c-Zr3N4 (I-43d) | SCAN | average volume per atom: 11.1 Å³/atom [experiment: volume 10.94 Å³/atom (diffraction)]